Simulation summary

tetragonal Cd3Pd (space group No. 139) / HSE / DOS within ~0.2 eV of EF: 0.251 states/eV per atom / mean magnitude of the group velocity on the Fermi surface: 12.28 10⁵ m/s
monoclinic RuAl (space group No. 10) / r²SCAN+SOC / volume: 14 A^3/atom; vs measured: RuAl (Pm-3m): volume = 13.39 Å³/atom (diffraction)